Computed values

With PET-OMat-S (machine-learned potential), we obtain for a neutral Co antisite on the Ta site (Co$_\text{Ta}$) in γ′-TaCo$_{3}$ (32-atom cell, Co-rich) a formation energy of 1.05 eV. Calculations on an atomically thin sheet of vanadium(III) oxide chloride (VOCl) in Pmmn (1 layer) with r2SCAN+D3(BJ) yield a net magnetic moment of 0.67 μB per atom. Calculations on the (001) facet of titania(B) (12.5 Å film) with DFT-PBE yield an ionization potential of 6.92 eV. In the lab, TiO2 (P42/mnm) shows an ionisation energy of 7.57 eV (single crystal, (001) face, UPS work function plus XPS valence-band edge). With DFT-PBEsol, we obtain for HfGeSi$_{4}$N$_{8}$ in I$\bar{4}$ (remark: doubtful) a hole mass (harmonic mean over directions) of 2.101 m_e. Calculations on ordered Sn$_{0.5}$Si$_{0.5}$O$_{2}$ in Cmmm with DFT-PBE yield a formation energy of -1.97 eV per atom. Calculations on the (110) facet of Pb$_{3}$S$_{2}$Se in I4/mmm (6.0 Å film) with DFT-PBEsol yield an electron affinity of 3.01 eV. Calculations on neutral H in an interstitial position (H$_\text{i}$) in graphite (carbon) in P6$_{3}$/mmc (36-atom cell, from the pure elements) with DFT (LDA) (remark: doubtful: it includes the strain energy of another functional's geometry) yield a formation energy of 1.10 eV. With PBEsol+U, we obtain for the (100) facet of CrSnO$_{4}$ in Cmmm (6.5 Å film) a calculated band gap of 0.00 eV. Calculations on the (110) facet of RuCoNiAl in F$\bar{4}$3m (6.1 Å film) with DFT-PBEsol yield a mean distance to the nearest neighbour of 2.424 Å, a distance between the film's outermost nuclei of 4.326 Å and a shortest distance between two atoms of 2.373 Å. Calculations on an atomically thin sheet of W$_{2}$MoTeS$_{3}$Se$_{2}$ with revTPSS (remark: doubtful) yield an ionization potential of 5.05 eV. Calculations on the (111) facet of strontium hydride (SrH$_{2}$) in Fm$\bar{3}$m (6.8 Å film) with HSE06@PBE yield a calculated smallest direct gap of 4.035 eV. Calculations on antimony triselenide (Sb$_{2}$Se$_{3}$) in Pnma with MACE-MPA-0+D3(BJ) (machine-learned potential) yield a volume of 27.4 Å³ per atom. Experiment gives it a volume of 27.09 Å³/atom (diffraction). With HSE06@PBE, we obtain for the (001) facet of hafnium diselenide (HfSe$_{2}$) in P2$_{1}$/c (9.9 Å film) a calculated smallest direct gap of 1.891 eV. When bulk HfSe2 (1T, P-3m1) is measured, the smallest direct gap is 2.02 eV (reflectivity). With DFT (LDA), we obtain for Ni3Te4 in C2/m a density of states within about 0.4 eV of the Fermi level of 0.590 states/eV per atom. With DFT (LDA), we obtain for the (110) surface of CuBS2 in I-42d (7.1 Å film) an ionization potential of 5.51 eV. Calculations on In$_{3}$GaScAlN$_{6}$ in Cm with DFT-PBEsol yield a mean distance from Al to its 4 nearest neighbours of 1.947 Å and a mean distance from Sc to its 4 nearest neighbours of 2.113 Å. Calculations on As substituting for P (site 2 of 2) in Al2PSb in Ima2 (1 in 8) with DFT-PBE yield a calculated widest gap near the Fermi level of 0.309 eV and a calculated gap between filled and empty levels of 0.309 eV. Calculations on BZO (BaZrO$_{3}$) in Imma with rigid-ion Morse (force field) yield a volume of 14.8 Å³ per atom. In experiments on BaZrO3 (Pm-3m), the volume is 14.73 Å³/atom (diffraction). With PET-OMAD-S (machine-learned potential), we obtain for Mg$_{2}$Cd$_{4}$SSe$_{5}$ in P3m1 a shear modulus (Hill average) of 13.59 GPa, a Young's modulus (Hill average) of 37.39 GPa, an elastic constant C11 of 69.28 GPa, an elastic constant C12 of 43.94 GPa, an elastic constant C13 of 36.79 GPa and an elastic constant C33 of 77.04 GPa. Calculations on the (11$\bar{2}$0) facet of lithium bismuthate (LiBiO$_{3}$) in R$\bar{3}$c (10.9 Å film) with DFT-PBE (remark: doubtful: the gap is so narrow that the bands may be crossed or inverted) yield a calculated smallest direct gap of 0.089 eV. Experimentally, bulk LiBiO3 (Pccn) has an optical gap of 1.7 eV (diffuse reflectance). With DFT-PBE, we obtain for a neutral N vacancy (V$_\text{N}$) (site 3 of 6) in In$_{2}$GaN$_{3}$ in P3m1 (36-atom cell) a mean outward shift of the defect site's first shell of neighbours of 0.051 Å and a largest shift of a host atom of 0.328 Å. Calculations on NaNbO3 in R3c with DFT-r2SCAN yield a static dielectric constant of 39.3. In the lab, NaNbO3 (perovskite, Pbcm) shows a static permittivity of 350. With DFT (LDA), we obtain for an In-on-Sn substitution (In$_\text{Sn}$) in TiSn$_{2}$Se$_{6}$ in P$\bar{3}$m1 (1 in 8) (remark: doubtful: it includes the strain energy of another functional's geometry) a substitution energy of 0.11 eV. With DFT (LDA), we obtain for ScGe$_{2}$SbTe$_{5}$ in P3m1 a calculated widest gap near the Fermi level of 0.405 eV and a calculated gap between filled and empty levels of 0.405 eV. With DFT-r2SCAN, we obtain for a Sb-on-Sn substitution (Sb$_\text{Sn}$) in Si$_{3}$Ge$_{2}$Sn in P3m1 (1 in 4) a lattice constant a of 4.043 Å, a lattice constant c of 9.857 Å, a mean distance from the doped site to its 4 nearest neighbours of 2.608 Å and a change in volume per atom of 0.226 %. With HSEsol, we obtain for InAl$_{2}$As$_{3}$ in Imm2 a calculated band gap of 1.60 eV. Calculations on a C-on-N substitution (C$_\text{N}$) (next to 5 Hf and 1 Ti) in ordered Hf$_{0.5}$Ti$_{0.5}$N in P4/nmm (25% C) with DFT-PBE yield a density of states within about 0.4 eV of the Fermi level of 0.356 states/eV per atom. With DFT-PBEsol, we obtain for the (0001) facet of alpha-cobalt in P6$_{3}$/mmc (5.9 Å film) a mean distance to the nearest neighbour of 2.414 Å, a distance between the film's outermost nuclei of 3.910 Å and a shortest distance between two atoms of 2.414 Å. Calculations on an atomically thin sheet of HfTaSe$_{4}$ in P2/m (1 layer) with rev-vdW-DF2 yield a work function of 4.91 eV. With DFT-PBE, we obtain for B33 ZrNi in Cmcm a formation energy of -0.47 eV per atom. Experiment gives ZrNi (Cmcm) a formation enthalpy of -101 kJ/mol (298 K, direct synthesis calorimetry). With DFT-r2SCAN, we obtain for CoAgCu2 in P-6m2 a net magnetic moment of 0.46 μB per atom. Calculations on the (11$\bar{2}$0) facet of SnCd$_{2}$Se$_{2}$Te in P3m1 (8.4 Å film) with DFT-PBE yield a calculated band gap of 0.36 eV.